{"compound": "rhombohedral BiAl(BO3)2", "space_group": "R-3", "method": "HSE06 hybrid DFT", "atomic volume [Å3/atom]": 10.2}
{"compound": "cubic LiAgAl2", "space_group": "Fm-3m", "method": "r2SCAN meta-GGA", "atomic volume [Å3/atom]": 15.5}
{"compound": "rhombohedral RbInMo2O8", "space_group": "R-3", "method": "r2SCAN meta-GGA", "atomic volume [Å3/atom]": 16.8, "measured": "RbInMo2O8 (P-3m1): volume 18.62 Å³/atom (diffraction)"}
{"compound": "tetragonal NaAuF4", "space_group": "P4/mbm", "method": "GGA-PBEsol", "atomic volume [Å3/atom]": 14.3, "measured": "NaAuF4 (I4/mcm): volume 13.90 Å³/atom (diffraction)"}